Calculated properties

gray selenium (Se) | WC | calculated smallest direct gap 0.401 eV; vs expt.: smallest direct gap 1.95 eV (at an unstated temperature)
Ta3FeS6 (P6_322, no. 182) | PET-OMat-S (machine-learned potential) | volume 16.6 Å³/atom
Ca2H3PO6 (P-62m, no. 189), uniaxial [0001] strain of +1.2% | DFT-PBEsol | volume 10.3 Å³/atom
Bi5SbTe6 (P3m1, no. 156), (0001) plane strained biaxially by -1.5% | GFN1-xTB (tight binding) | volume 30.0 Å³/atom
Co (Fm-3m) | DFT-PBEsol | density 9.368 g/cm³ | mean distance to the nearest neighbour 2.454 Å | lattice constant a 3.470 Å | mean distance from the Co site to its 12 nearest neighbours 2.454 Å; vs expt.: density 8.8 g/cm³ (fcc, 298 K), a = 3.55 Å (fcc (β), 293 K)
CrFeO3 (R3c, no. 161) | SCAN | net magnetic moment 0.00 μB/atom
Mn3Ru3In2C2 (P-4m2, no. 115) | MACE-MPA-0 (machine-learned potential) | lowest optical phonon at the zone centre (negative if imaginary) 72.09 cm⁻¹
SnSSe (P6_3mc, no. 186), biaxially strained by +1.6% in the (0001) plane, cell otherwise fixed | GW (G₀W₀@PBE) | calculated band gap 1.16 eV; vs expt.: SnSSe (alloy, P-3m1): band gap 1.59 eV (nanostructure, diffuse reflectance)
epsilon-FeSi-type NiSi, uniaxial [110] strain of +3% | DFT-PBE | density 6.215 g/cm³ | mean distance to the nearest neighbour 2.361 Å | shortest distance from Si to its first shell of neighbours 2.353 Å | mean transverse strain -1.234 %; vs expt.: unstrained NiSi (orthorhombic, Pnma): density 5.92 g/cm³ (theoretical density)
Ru6MoSi6 (P6/mmm) | DFT-PBE | density 7.787 g/cm³ | mean distance to the nearest neighbour 2.427 Å | lattice constant a 5.355 Å | lattice constant c 7.477 Å | mean distance from the Ru site to its 10 nearest neighbours 2.594 Å
Cd3CoNiO6 (R-3c) | PBE+U | volume 12.6 Å³/atom
α-quartz SiO2 (P3221) | DFT-PBEsol (remark: doubtful: the cell is unstable against strain in DFT) | bulk modulus 30 GPa; vs expt.: bulk modulus 37 GPa (quartz, 298 K)
GeSb2Se4, two-dimensional structure | DFT-PBE | mean distance to the nearest neighbour 2.791 Å | height between the outermost atoms 10.57 Å | lattice constant a 4.017 Å | mean distance from the Se site to its first shell of neighbours 2.924 Å
ordered Hf0.5Zr0.5C (R-3m, no. 166), (11-20) plane strained biaxially by +1.6% | DFT-PBEsol | volume 12.8 Å³/atom
BaSb2Te4, two-dimensional structure | DFT (LDA) | electron affinity 4.63 eV
TaWO4 (P-42_1m, no. 113) | PET-OMat-S (machine-learned potential) (remark: doubtful: it relaxed to a cell whose proportions differ from the given one's by over 8%) | volume 12.6 Å³/atom
ZrSnSe4 (P-3m1, no. 164) | PBE0@PBE | calculated band gap 1.56 eV
HfSnS4 (P3m1, no. 156) | DFT-r2SCAN (remark: doubtful: it includes the strain energy of another functional's geometry) | formation energy -1.18 eV/atom
PtGe (F-43m) | DFT-PBE | density 9.976 g/cm³ | mean distance to the nearest neighbour 2.437 Å | lattice constant a 5.628 Å | mean distance from the Pt site to its 4 nearest neighbours 2.437 Å
CuNiGe2O6 (C2/c, no. 15) | DFT-r2SCAN | largest spin moment on one atom 1.710 μB
RuNi2Cu2 (C2/m, no. 12), (100) plane strained biaxially by +3% | DFT-PBEsol | net magnetic moment 0.37 μB/atom
CaNiSi2O6 (C2/c), -1% uniaxial strain along [001] | DFT-PBE | lattice constant a 9.877 Å | lattice constant b 9.011 Å | lattice constant c 5.243 Å | density 3.711 g/cm³ | mean distance to the nearest neighbour 1.744 Å | shortest distance from Si to its first shell of neighbours 1.607 Å; vs expt.: CaNiSi2O6 (C2/c): a = 9.734, b = 8.891, c = 5.228 Å (single crystal, single-crystal X-ray diffraction, on the paper's own axes)
Hf4PtZn (C2/m, no. 12) | DFT-r2SCAN | mean distance from the Zn site to its 12 nearest neighbours 3.000 Å
Li2InGa2As (P3m1, no. 156) | PET-OMAD-S (machine-learned potential) | formation energy -0.26 eV/atom